Simulation summary

compound & space group & case & theory & remark & result & measured \\
\hline
ilmenite-type MgGeO$_3$ & - & Ge-site Ti (Ti$_{\mathrm{Ge}}$), 1/8 substitution & DD-r2SCANH & - & computed maximum bandgap in the neighbourhood of the Fermi energy 6.968 eV; computed occupied-unoccupied gap 6.968 eV & undoped MgGeO3 (Pbca): optical gap = 5.68 eV (polycrystal, 295 K, diffuse reflectance) \\
ordered Ga$_{0.625}$Al$_{0.375}$Sb & #6 & - & LDA & - & computed maximum bandgap in the neighbourhood of the Fermi energy 0.353 eV; computed occupied-unoccupied gap 0.353 eV & - \\
breyite (CaSiO$_3$) & - & Ca-site Zr (Zr$_{\mathrm{Ca}}$) (site 2 of 3), 1/6 substitution & SCAN0 & - & computed maximum bandgap in the neighbourhood of the Fermi energy 5.419 eV; computed occupied-unoccupied gap 1.735 eV; total spin magnetic moment of the cell 2 Bohr magnetons; largest atomic spin magnetic moment 1.330 Bohr magnetons & - \\
K$_2$AcBiSe$_4$ & #10 & Ac-site La (La$_{\mathrm{Ac}}$), 1/4 substitution & HSE06 & - & computed maximum bandgap in the neighbourhood of the Fermi energy 2.379 eV; computed occupied-unoccupied gap 2.379 eV & - \\
Li4SrBi2 & R-3m & - & TM & - & computed maximum bandgap in the neighbourhood of the Fermi energy 0.484 eV; computed occupied-unoccupied gap 0.484 eV & - \\
Cd$_2$Hg$_3$Zn$_2$Te$_7$ & #8 & - & HSE06 & doubtful & computed maximum bandgap in the neighbourhood of the Fermi energy 0.578 eV & - \\
KNiAu$_3$C$_6$N$_6$ & #149 & - & HSE06 & - & computed maximum bandgap in the neighbourhood of the Fermi energy 2.932 eV; computed occupied-unoccupied gap 2.932 eV; largest atomic spin magnetic moment 1.723 Bohr magnetons & - \\
In4AlAsSb4 & P1 & Ga substituting for In (site 4 of 4), 1 in 12 & HSE06 & - & computed maximum bandgap in the neighbourhood of the Fermi energy 0.533 eV; computed occupied-unoccupied gap 0.533 eV & - \\
In$_4$GaAl$_3$P$_8$ & #6 & Al-site Ge (Ge$_{\mathrm{Al}}$) (site 3 of 3), 1/6 substitution & r²SCAN & doubtful: the moment doesn't fit the electron count, so bands are partly filled on this k-mesh & computed maximum bandgap in the neighbourhood of the Fermi energy 0.231 eV; computed occupied-unoccupied gap 0.000 eV & - \\
CuAu-type CuInS$_2$ & - & S-site Bi (Bi$_{\mathrm{S}}$), 1/16 substitution & HISS & - & computed maximum bandgap in the neighbourhood of the Fermi energy 0.968 eV; computed occupied-unoccupied gap 0.968 eV; total spin magnetic moment of the cell 1 Bohr magnetons; largest atomic spin magnetic moment 0.256 Bohr magnetons & undoped CuInS2 (chalcopyrite, I-42d): band gap = 1.55 eV (direct) \\
PbCd3SeTe3 & Pmm2 & neutral Te-on-Se antisite, 32-atom cell & DD-r2SCANH & - & computed maximum bandgap in the neighbourhood of the Fermi energy 1.990 eV; computed occupied-unoccupied gap 1.990 eV & - \\
ordered MoSe$_{1.6}$Te$_{0.4}$ & - & isolated sheet & r²SCAN & - & computed maximum bandgap in the neighbourhood of the Fermi energy 1.424 eV; computed occupied-unoccupied gap 1.424 eV & - \\
KTlTe2 & I4/mcm & In substituting for Tl, 1 in 8 & HSE06 & - & computed maximum bandgap in the neighbourhood of the Fermi energy 0.928 eV; computed occupied-unoccupied gap 0.928 eV & - \\
SnGe5S3Te3 & P1 & Se substituting for Te (site 3 of 3), 1 in 12 & GW (G0W0 from r2SCAN) & doubtful: the step to a band edge, which was taken from another method's bands, may not hold here & computed maximum bandgap in the neighbourhood of the Fermi energy 0.269 eV; computed occupied-unoccupied gap 0.269 eV & - \\
In$_2$Al$_2$PAs$_3$ & #38 & neutral Al self-interstitial (Al$_{\mathrm{i}}$), 32 atoms per supercell & mBEEF & doubtful & computed maximum bandgap in the neighbourhood of the Fermi energy 0.489 eV & - \\
α-GeSe & Pnma & Bi substituting for Se, 1 in 16 & HSE06 & - & computed maximum bandgap in the neighbourhood of the Fermi energy 0.856 eV; computed occupied-unoccupied gap 0.000 eV & undoped GeSe (Pnma): band gap = 1.2 eV (optical) \\
Ga$_2$S$_2$Te & #109 & Ga-site Be (Be$_{\mathrm{Ga}}$), 1/16 substitution & PBEsol & doubtful: the moment doesn't fit the electron count, so bands are partly filled on this k-mesh & computed maximum bandgap in the neighbourhood of the Fermi energy 1.902 eV; computed occupied-unoccupied gap 0.000 eV & - \\
Na$_2$Ga$_2$O$_2$SSe & #6 & neutral Se vacancy (V$_{\mathrm{Se}}$), 32 atoms per supercell & MVS & - & computed maximum bandgap in the neighbourhood of the Fermi energy 3.043 eV; computed occupied-unoccupied gap 3.043 eV & - \\
Sn$_2$Ge$_4$SeTe$_5$ & #1 & neutral Sn vacancy (V$_{\mathrm{Sn}}$) (next to 1 Se and 5 Te), 24 atoms per supercell & WC & - & computed maximum bandgap in the neighbourhood of the Fermi energy 0.317 eV; computed occupied-unoccupied gap 0.000 eV & - \\
1T-SnS$_2$ & - & Sn-site Ag (Ag$_{\mathrm{Sn}}$), 1/9 substitution & mBEEF & - & computed maximum bandgap in the neighbourhood of the Fermi energy 0.898 eV; computed occupied-unoccupied gap 0.000 eV & SnS2 (P-3m1): band gap = 2.2 eV (n-type) \\
ZnGa2SSe3 & P1 & - & PBEsol & - & computed maximum bandgap in the neighbourhood of the Fermi energy 1.613 eV; computed occupied-unoccupied gap 1.613 eV & - \\
AgGaTe$_2$ & #122 & - & HSE03 & - & computed maximum bandgap in the neighbourhood of the Fermi energy 1.007 eV; computed occupied-unoccupied gap 1.007 eV & band gap = 1.32 eV \\
ordered In$_{0.25}$Ga$_{0.75}$Se & #25 & Se-site P (P$_{\mathrm{Se}}$) (site 2 of 4), 1/16 substitution & r2SCAN+rVV10 & doubtful: the moment doesn't fit the electron count, so bands are partly filled on this k-mesh & computed maximum bandgap in the neighbourhood of the Fermi energy 0.803 eV; computed occupied-unoccupied gap 0.000 eV & - \\
Sc6InN7 & R-3 & - & HSE06 & - & computed maximum bandgap in the neighbourhood of the Fermi energy 1.702 eV; computed occupied-unoccupied gap 1.702 eV & - \\